AFQMC, under hydrostatic pressure run on rock-salt barium selenide, geometry from r2SCAN plus rVV10 nonlocal correlation (remark: in a supercell of 8 atoms, carried to the infinite crystal by the RPA) finished: bulk modulus = 41 GPa; vs experiment: bulk modulus 43.4 GPa
PET-MAD (a learned potential that was trained on r2SCAN), at its own relaxed structure and not DFT's run on hexagonal CaMg2 in P6_3/mmc finished: volume = 28.7 Å³/atom; vs experiment: volume 28.62 Å³/atom (diffraction)
PBEsol run on tetragonal CZTSe (Cu2ZnSnSe4) in I-42m finished: calculated band gap = 0.00 eV; vs experiment: Cu2ZnSnSe4 (I-4): band gap 1.0 eV (direct)
r2SCAN+D4 run on monoclinic CASN (CaAlSiN3) in Cc finished: lattice constant a = 9.826 Å, lattice constant b = 5.634 Å, lattice constant c = 5.028 Å, cell angle β = 90.13 degrees
PBEsol run on C14 ScMn2 in P6_3/mmc (remark: in its own antiferromagnetic order) finished: net magnetic moment = 0.00 μB/atom
r²SCAN run on cubic platinum (Pt) in Fm-3m finished: isotropic shear modulus = 49.9 GPa, isotropic Young's modulus = 141 GPa, elastic constant C11 = 330 GPa, elastic constant C12 = 242 GPa, elastic constant C13 = 242 GPa, elastic constant C33 = 330 GPa; vs experiment: shear modulus 62.2 GPa, Young's modulus 173 GPa (fcc, 293 K), C11 347 GPa (cubic, single crystal, 298 K), C12 251 GPa (fcc)
PBE0 run on Ca3Fe2Si3O12 in Ia-3d finished: volume = 11.0 Å³/atom; vs experiment: volume 10.97 Å³/atom (293 K, diffraction)
RPBE run on B33 ZrNi finished: lattice constant a = 3.323 Å, lattice constant b = 10.074 Å, lattice constant c = 4.108 Å; vs experiment: a = 3.268, b = 9.937, c = 4.101 Å (diffraction, on the paper's own axes)
PBE0 run on iseite (Mn2Mo3O8) finished: net magnetic moment = 0.00 μB/atom
HSEsol run on α-strontium aluminate finished: volume = 13.4 Å³/atom; vs experiment: volume 13.71 Å³/atom (diffraction)
revPBE run on α-bismuth niobate finished: volume = 15.0 Å³/atom; vs experiment: volume 13.83 Å³/atom (diffraction)
r2SCAN+D3 run on β-triniobium octabromide finished: volume = 25.8 Å³/atom; vs experiment: volume 25.64 Å³/atom (diffraction)
HSEsol run on monoclinic CuMnO2 finished: spin moment of Mn = 3.28 μB; vs experiment: ordered moment 3.03 μB (for Mn, 4 K, neutron powder diffraction)
B3LYP run on cubic magnesium germanide finished: calculated band gap = 1.23 eV; vs experiment: band gap 0.54 eV (polycrystal)
LDA run on rhombohedral sodium indate (NaInO2) in R-3m finished: calculated band gap = 2.16 eV; vs experiment: band gap 3.9 eV (powder)
MS2 run on alpha-PbAlO(BO3) finished: isotropic shear modulus = 51.5 GPa, isotropic Young's modulus = 129 GPa, isotropic Poisson's ratio = 0.248, elastic constant C11 = 85.2 GPa, elastic constant C12 = 37.1 GPa, elastic constant C13 = 84.5 GPa
optB86b-vdW run on chalcopyrite CdSiAs2 in I-42d finished: lattice constant a = 5.925 Å, lattice constant c = 10.989 Å; vs experiment: a = 5.884, c = 10.882 Å (chalcopyrite, 298 K)
r2SCAN0 run on orthorhombic iodine in Cmce finished: calculated least direct gap = 2.98 eV; vs experiment: band gap 1.3 eV
vdW-DF-cx run on rutile chromium dioxide in P4_2/mnm finished: lattice constant a = 4.402 Å, lattice constant c = 2.899 Å; vs experiment: a = 4.41 Å
PBEsol run on cubic antimony(III) oxide (Sb2O3) in Fd-3m finished: calculated least direct gap = 3.21 eV; vs experiment: Sb2O3 (Pccn): band gap 3.32 eV (powder, UV-Vis diffuse reflectance)
HSE06 run on B2 ZrRu in Pm-3m finished: net magnetic moment = 0.00 μB/atom
HSE06 run on tetragonal K2Ce(PO4)2 in I4_1/amd, geometry: r2SCAN finished: calculated band gap = 3.16 eV; vs experiment: K2Ce(PO4)2 (P21/c): band gap 2.46 eV (optical absorption)
PBE+U run on monoclinic hexavanadium tridecaoxide (V6O13) in C2/m finished: elastic constant C33 = 216 GPa, elastic constant C44 = 55.9 GPa, elastic constant C66 = 48.5 GPa
PBEsol run on cubic La3Te4 in I-43d finished: formation energy = -1.62 eV/atom